{"formula": "K3Ta(O2)4", "sg": "I-42m", "xc": "HSE06", "calculated band gap [eV]": 5.5}
{"formula": "monoclinic TiPtSr2O6", "sg": "P21/c, No. 14", "xc": "r²SCAN", "calculated band gap [eV]": 1.4}
{"formula": "triclinic Y7GdSi8O28", "sg": "P1, No. 1", "xc": "r²SCAN", "calculated band gap [eV]": 5.2}
{"formula": "orthorhombic CuRb2As", "sg": "Cmcm, No. 63", "xc": "HSE06", "calculated band gap [eV]": 1.8}
{"formula": "tetragonal SnCa2Te3", "sg": "I4/mmm, No. 139", "xc": "HSE06", "calculated band gap [eV]": 1.0}
{"formula": "tetragonal Al4InN5", "sg": "I-4, No. 82", "xc": "HSE06", "calculated band gap [eV]": 4.2, "lab value": "Al0.8In0.2N (alloy, P63mc): band gap 4.44 eV (film, in the basal plane, 300 K, spectroscopic ellipsometry)"}
{"formula": "trigonal In3Pt2", "sg": "P-3m1, No. 164", "xc": "r2SCAN+rVV10", "calculated band gap [eV]": 0.0}
{"formula": "monoclinic TaMg4Cu6AsO12", "sg": "C2/m, No. 12", "xc": "r²SCAN", "calculated band gap [eV]": 1.6}
{"formula": "orthorhombic Al4MgAs4Te", "sg": "Pmn21, No. 31", "xc": "r2SCAN+rVV10", "calculated band gap [eV]": 1.6}
{"formula": "trigonal Ti6In2N7", "sg": "P-3m1, No. 164", "xc": "r²SCAN", "calculated band gap [eV]": 0.0}
{"formula": "monoclinic Sc7Y2SrAs2S8", "sg": "C2/m, No. 12", "xc": "r²SCAN", "calculated band gap [eV]": 0.0}
{"formula": "trigonal Zn3CdO4", "sg": "P3m1, No. 156", "xc": "HSE06", "calculated band gap [eV]": 1.8, "lab value": "Zn3CdO4 (alloy, P63mc): band gap 2.46 eV (film, near-band-edge luminescence)"}
{"formula": "orthorhombic Mg3S2O12Se", "sg": "Pnma, No. 62", "xc": "HSE06", "calculated band gap [eV]": 6.2}
{"formula": "Ba3W2O9", "sg": "R-3c", "xc": "HSE06", "calculated band gap [eV]": 5.1}
{"formula": "Al3H4F5", "sg": "C2/c", "xc": "HSE06", "calculated band gap [eV]": 6.0}
{"formula": "orthorhombic VSbO5", "sg": "P212121, No. 19", "xc": "HSE06", "calculated band gap [eV]": 3.9}
{"formula": "orthorhombic trimagnesium diarsenate (Mg3(AsO4)2)", "sg": "Cmce, No. 64", "xc": "HSE06", "calculated band gap [eV]": 5.1}
{"formula": "rhombohedral InLaSe2", "sg": "R-3m, No. 166", "xc": "HSE06", "calculated band gap [eV]": 1.4}
{"formula": "tetragonal Hf2N2Te", "sg": "P42/mmc, No. 131", "xc": "HSE06", "calculated band gap [eV]": 1.2}
{"formula": "orthorhombic WYN3", "sg": "Iba2, No. 45", "xc": "HSE06", "calculated band gap [eV]": 2.2}
{"formula": "orthorhombic Sc2TeS2", "sg": "Immm, No. 71", "xc": "HSE06", "calculated band gap [eV]": 1.5}
{"formula": "TlBa15W7TcO40", "sg": "Cm", "xc": "HSE06", "calculated band gap [eV]": 2.2}
{"formula": "hexagonal BiCsO3", "sg": "P63/mmc, No. 194", "xc": "HSE06", "calculated band gap [eV]": 2.8}
{"formula": "Mg9Zn3As4Te6", "sg": "P3m1", "xc": "HSE06", "calculated band gap [eV]": 1.3}